{"compound": "Cu4TiTeSe3", "space_group": "R3m", "method": "HSE06 hybrid DFT", "theoretical least direct gap [eV]": 2.10, "density [g/cm³]": 5.81, "energy above competing phases [meV/atom]": 13}
{"compound": "KZr2Ni2Bi2Sb", "space_group": "P3m1", "system": "temperature: 300", "method": "Boltzmann equation in PET-MAD, on a structure that the potential relaxed and DFT didn't", "share of the lattice thermal conductivity that is tunnelling between modes at 300 K by the Boltzmann equation in a learned potential [%]": 2.00, "share of the heat-carrying phonons' scattering that is by four-phonon collisions at 300 K by the Boltzmann equation in a learned potential [%]": 6.0, "free path beyond which half of the heat is carried at 300 K by the Boltzmann equation in a learned potential [nm]": 25.7, "lattice thermal conductivity along a at 300 K by the Boltzmann equation in a learned potential [W/(m K)]": 3.66, "lattice thermal conductivity along b at 300 K by the Boltzmann equation in a learned potential [W/(m K)]": 3.66, "lattice thermal conductivity along c at 300 K by the Boltzmann equation in a learned potential [W/(m K)]": 0.74}
{"compound": "potassium bismuth niobium oxide K2BiNbO6", "space_group": "Fm-3m", "method": "HSE06 hybrid DFT", "formation energy [eV per atom]": -1.81}
{"compound": "MoTe2 (molybdenum ditelluride)", "space_group": "Pmn21", "method": "r2SCAN+rVV10", "formation energy [eV per atom]": -0.29, "measured": "MoTe2 (P21/m): formation enthalpy -84 kJ/mol (powder, 298.15 K, quoted from O'Hare and Hope)"}
{"compound": "CuIn", "space_group": "P63/mmc", "method": "r2SCAN+rVV10", "plasma frequency along a [eV]": 9.03, "plasma frequency along b [eV]": 9.03, "plasma frequency along c [eV]": 8.98, "highest plasma frequency of any direction [eV]": 9.03}
{"compound": "Ba-Zn-Ga compound Ba6Zn2Ga", "space_group": "Fmmm", "system": "(010) slab", "method": "r2SCAN+rVV10", "work function [eV]": 2.58}
{"compound": "SbTe", "space_group": "P-3m1", "method": "r2SCAN+rVV10", "width of the hyperbolic range of photon energy [eV]": 0.00, "chroma C*": 3, "lightness L*": 88, "redness a*": 1, "yellowness b*": -3, "share of sunlight that a flat surface absorbs [%]": 32}
{"compound": "AlB2 (aluminum diboride)", "space_group": "R-3m", "method": "r2SCAN meta-GGA", "shear modulus [GPa]": 111, "Young's modulus [GPa]": 276, "measured": "AlB2 (P6/mmm): Young's modulus 412 GPa"}
{"compound": "YMgHf2N4", "space_group": "Imma", "method": "r2SCAN meta-GGA", "width of the clear window above the lowest plasmon [eV]": 1.14, "width of the hyperbolic range of photon energy [eV]": 0.00, "chroma C*": 28, "lightness L*": 31, "redness a*": 6, "yellowness b*": -27}
{"compound": "zirconium tantalum boride ZrTaB4", "space_group": "R-3m", "method": "Ziman's formula (on r2SCAN's electron-phonon coupling, with PBEsol's spin-orbit correction)", "rise of the phonon-limited resistivity with temperature at 300 K in r2SCAN, with any correction for spin-orbit coupling [% per K]": 0.485}
{"compound": "SrGeN2", "space_group": "P21/c", "method": "r2SCAN meta-GGA", "shear modulus [GPa]": 33, "Young's modulus [GPa]": 88}
{"compound": "yttrium tantalum sulfide YTa3S6", "space_group": "P6322", "system": "temperature: 900, bands: hse06, carriers: holes, doping: 19", "method": "strained cells' levels (r2SCAN, without spin-orbit coupling)", "holes' deformation potential [eV]": 3.5}
{"compound": "LiCrO2 (lithium chromium oxide)", "space_group": "Pnma", "method": "HSE06 hybrid DFT", "theoretical band gap [eV]": 4.78}
{"compound": "MoB2S4", "space_group": "P-3m1", "system": "temperature: 300", "method": "Boltzmann equation in r2SCAN+rVV10", "mean lattice thermal conductivity at 300 K by the Boltzmann equation in r2SCAN [W/(m K)]": 90.11, "mean width of the phonons, as a share of their frequency, in r2SCAN with dispersion forces at 300 K [%]": 0.2, "share of the lattice thermal conductivity that is tunnelling between modes at 300 K by the Boltzmann equation in r2SCAN [%]": 0.00}
{"compound": "zirconium tin oxide ZrSnO4", "space_group": "P-421m", "method": "HSE06 hybrid DFT", "formation energy [eV per atom]": -2.58}
{"compound": "B3 beryllium selenide", "method": "r2SCAN meta-GGA", "volume [Å³ per atom]": 17.2}
{"compound": "NdLuSc2O6", "space_group": "Pmc21", "method": "r2SCAN meta-GGA", "Debye mean of the sound speeds [km/s]": 3.96, "highest sound speed in any direction [km/s]": 6.99, "lowest sound speed in any direction [km/s]": 3.31, "acoustic impedance of a polycrystal [MRayl]": 44.2, "least lattice thermal conductivity at 300 K by Cahill's model [W/(m K)]": 1.18}
{"compound": "Nd3Ni2B2N3", "space_group": "I4/mmm", "method": "r2SCAN meta-GGA", "remark": "4f moments left out", "net magnetic moment [μB per atom]": 0.00}
{"compound": "Li-Sc-Al compound LiSc2Al5", "space_group": "I4/mmm", "method": "r2SCAN+rVV10", "bulk modulus [GPa]": 81}
{"compound": "Mn-Al compound MnAl2", "space_group": "I4/mmm", "method": "r2SCAN meta-GGA", "volume [Å³ per atom]": 14.1}
{"compound": "TaNb6Al", "space_group": "Pm-3", "method": "r2SCAN meta-GGA", "net magnetic moment [μB per atom]": 0.00}
{"compound": "Ga2Te5", "space_group": "C2/m", "method": "r2SCAN+rVV10", "density [g/cm³]": 5.76, "energy above competing phases [meV/atom]": 7, "cohesive energy [eV/atom]": 2.94, "measured": "Ga2Te5 (tetragonal, I4/m): density 5.85 g/cm³"}
{"compound": "yttrium carbide Y4C3", "space_group": "I-43d", "system": "(211) slab", "method": "r2SCAN meta-GGA", "remark": "may be polar", "surface energy [J/m²]": 1.48}
{"compound": "Ta2CAs2", "space_group": "R-3m", "method": "Meep, on r2SCAN", "wire-grid extinction ratio at 193 nm [dB]": 21.2, "wire-grid transmittance at 193 nm [%]": 32}